At the GFN1-xTB (tight binding) level, Co3NiSi4 (P21) ((100) biaxial strain, ε = +3%) shows a strain energy Es of 11.64 meV atom⁻¹ and a mean in-plane stress σ∥ (positive = tensile) of 2.577 GPa. According to PET-OMat-S (machine-learned potential), NbTiN2 (P-6m2) has an incompressibility of 281 GPa. According to DFT (PBE), Sc2CuGa8 (P4/mmm) has a DOS within ~0.4 eV of EF of 0.390 states/eV per atom. At the PBE+D3(BJ) level, ZrPCl (P3m1) ((0001) biaxial strain, ε = -2.4%) (remark: without LO-TO splitting) shows a highest-frequency Γ mode without LO–TO splitting of 373 cm^-1. At the MACE-MPA-0 (machine-learned potential) level, Ba2ZrPbO6 (I4/m) shows a mean atomic volume of 15.9 Å^3/atom. According to DFT (PBE), Mn2IrCu (Pmmm) (ε_[100] = -1.2%, uniaxial) has a maximum distance from Mn to its first-shell neighbors of 2.692 angstrom and an average transverse strain of 0.259 %. According to rev-vdW-DF2, AlBAs2 (C2/m) has a formation energy of 0.13 eV/atom. At the AM05 level, NiPb2 (Pnnm) shows a calculated band gap of 0.00 eV. According to DFT (PBE), Ga4Al3P7 (R3m) (R3m-type order, 14% pairs of dissimilar atoms) has an E − E(R3m order, 29% unlike pairs) of -0.633 meV atom⁻¹. According to PET-OMat-S (machine-learned potential), Cd6Se3TeS2 (P2) (remark: without LO-TO splitting) has a highest-frequency Γ mode without LO–TO splitting of 252 cm^-1. At the CHGNet 0.3.0+D3(BJ) (machine-learned potential) level, HfPtS4 (P2/m) ((100) biaxial strain, ε = +1.5%) (remark: doubtful: it relaxed to a cell whose proportions differ from the given one's by over 8%) shows a mean atomic volume of 19.3 Å^3/atom. At the DFT (PBE) level, In2Hf2O7 (C2/m) ([010]–[100] shear strain: +1.5%) (remark: doubtful: the cell may not be fully relaxed) shows a strain energy Es of 0.366 meV atom⁻¹ and a stress in shear of 0.499 GPa. According to revPBE, ZnGeN2 (P3m1) (using the ZnSiN2 cell parameters) (remark: without LO-TO splitting) has a highest-frequency Γ mode without LO–TO splitting of 827 cm^-1. Experimentally, unstrained ZnGeN2 (Pna21) has a highest zone-centre phonon of 785.9 cm⁻¹ (single crystal, polarized micro-Raman). According to DFT (PBEsol), SrBaTi2O6 (Pmm2) has a mean atomic volume of 12.3 Å^3/atom. At the r2SCAN meta-GGA level, W3MoGe2Si6 (C2/m) ((100) biaxial strain, ε = -3%) shows a maximum distance from Si to its first-shell neighbors of 2.662 angstrom and a lattice strain Δd/d0 of the (100) planes of 1.125 %. At the vdW-DF-cx level, HfPd2Te4Se2 (P3m1) ((0001) biaxial strain, ε = +1.6%) shows a DOS within ~0.2 eV of EF of 0.486 states/eV per atom. According to DFT (PBEsol), GeSiO4 (Cmmm) (-1% uniaxial strain along [001]) has a lattice parameter along the a axis of 6.107 angstrom, a b of 6.157 angstrom, a unit-cell edge length c of 2.767 angstrom, a ρ of 5.258 g/cm³, an average nearest-neighbor distance of 1.812 angstrom and a minimum first-shell distance around O of 1.796 angstrom. At the DFT-LDA level, SrSe (Fm-3m) (on the lattice of SrTe) shows an incompressibility of 19 GPa. Measurements on unstrained SrSe (rock-salt, Fm-3m) find a bulk modulus of 43 GPa. At the optB88-vdW level, Ta3NbS8 (Pmm2) ((010) biaxial strain, ε = +1%) (remark: doubtful) shows a DOS within ~0.4 eV of EF of 0.637 states/eV per atom. According to DFT (PBE), Al2Cu (I4/mcm) (P = 9 GPa) (remark: doubtful: it includes the strain energy of another functional's geometry) has a ΔH relative to I4/mmm of -53.86 meV atom⁻¹. At the DFT-LDA level, ZnSn7O8 (I4mm) shows a formation energy of -1.52 eV/atom. At the DFT (PBE) level, K2SeBr6 (Fm-3m) (ε_[110] = +0.5%, uniaxial) shows a mean atomic volume of 34.0 Å^3/atom. When unstrained K2SeBr6 (Fm-3m) is measured, the volume is 30.91 Å³/atom (diffraction). According to PBEsol+SOC, Th2AsN2 (I4/mmm) (at 2 GPa) has a DOS within ~0.2 eV of EF of 0.525 states/eV per atom. According to DFT (PBE), TiO2 (P3221) (on the lattice of GeO2) has a calculated Eg^dir of 3.737 eV. When unstrained TiO2 (anatase, I41/amd) is measured, the smallest direct gap is 3.98 eV (experiment quoted from earlier work). At the PET-OMat-S (machine-learned potential) level, half-Heusler MgCuSn shows a formation energy of -0.19 eV/atom. At the DFT (PBEsol) level, 4H-SiC (input structure in space group P63mc) (remark: doubtful: it includes the strain energy of another functional's geometry) shows a formation energy of -0.27 eV/atom. When SiC (P63mc) is measured, the formation enthalpy is -66.6 kJ/mol (4H). At the DFT (PBEsol) level, Ag2InSn (P-6m2) (ε_[0001] = +0.75%, uniaxial) (remark: doubtful) shows a mean magnitude of the group velocity on the Fermi surface of 9.423 10⁵ m/s. According to LDA+U, NiIn2SnO6 (P-6m2) (+2.4% biaxial strain in the (0001) plane) has a calculated band gap of 0.00 eV. According to Stillinger-Weber (force field), Hg3Cd3SeTe5 (P3m1) has a lowest optical-branch frequency at the BZ center (negative for an imaginary mode) of 21.69 cm^-1. At the DFT (PBEsol) level, rhombohedral In2O3 ((11-20) biaxial strain, ε = -1%) shows a calculated band gap of 1.13 eV. In experiments on unstrained In2O3 (corundum (α), R-3c), the optical gap is 3.7 eV. According to DFT (PBE), InGaO3 (P63/mmc) (remark: without LO-TO splitting) has a highest-frequency Γ mode without LO–TO splitting of 624 cm^-1. According to DFT (PBE), YTi4Cu3O12 (Im-3) (ε_[111] = -0.8%, uniaxial) has a net spin moment of 0.10 μB/atom.